Simulation summary

## HfZrTi2N4 in I-4m2
DFT (LDA) results
density of states within about 0.2 eV of the Fermi level: 0.387 states/eV per atom

## LaCuSi in P6$_{3}$/mmc
DFT (PBEsol) results
lattice constant a: 4.179 Å
lattice constant c: 8.218 Å
density: 6.160 g/cm³
mean distance to the nearest neighbour: 2.665 Å
experimental value: a = 4.265, c = 8.154 Å (diffraction)

## HfRuPtSi$_{2}$ in I$\bar{4}$m2
DFT (PBEsol) results
density of states within about 0.2 eV of the Fermi level: 0.352 states/eV per atom
shear modulus (Hill average): 93.01 GPa
Young's modulus (Hill average): 243.9 GPa
elastic constant C11: 325.9 GPa
elastic constant C12: 166.4 GPa
elastic constant C13: 144.1 GPa

## delafossite CuAlO$_{2}$ in R$\bar{3}$m, at 2 GPa
DFT (LDA) results
volume: 10 Å³/atom
experimental value: CuAlO2 (R-3m) at ambient pressure: volume 10.04 Å³/atom (diffraction)

## ordered Ge$_{0.25}$Si$_{0.75}$ in Fmm2, +1% uniaxial strain along [100]
PET-OMat-S (machine-learned potential) results
volume: 22 Å³/atom

## ordered CuI$_{0.75}$Cl$_{0.25}$ in P$\bar{4}$3m
PET-OMAD-S (machine-learned potential) results
transverse speed of sound in a polycrystal: 1.681 km/s
elastic Debye temperature: 194.4 K

## LiInSi in F$\bar{4}$3m
PET-OMAD-S (machine-learned potential) results
shear modulus (Hill average): 33.51 GPa
Young's modulus (Hill average): 82.33 GPa
elastic constant C11: 86.94 GPa
elastic constant C12: 32.38 GPa
elastic constant C44: 38.44 GPa
Poisson's ratio (Hill average): 0.229

## AlB$_{3}$N$_{4}$ in P$\bar{4}$m2, -2.25% biaxial strain in the (100) plane, other dimensions held
PBE0@PBE results
theoretical smallest direct gap: 5.294 eV

## γ-MoC
DFT (PBEsol) results
volume: 10 Å³/atom

## ScAlGaN$_{3}$ in P3m1
DFT (PBEsol) results
mean electron mass: 0.46 m_e

## CuAu-ordered Al$_{0.5}$Ga$_{0.5}$As in P$\bar{4}$m2
GFN1-xTB (tight binding) results
volume: 23 Å³/atom

## hcp Cd in P6$_{3}$/mmc
DFT (PBE) results
volume: 23 Å³/atom
experimental value: volume 21.59 Å³/atom (diffraction)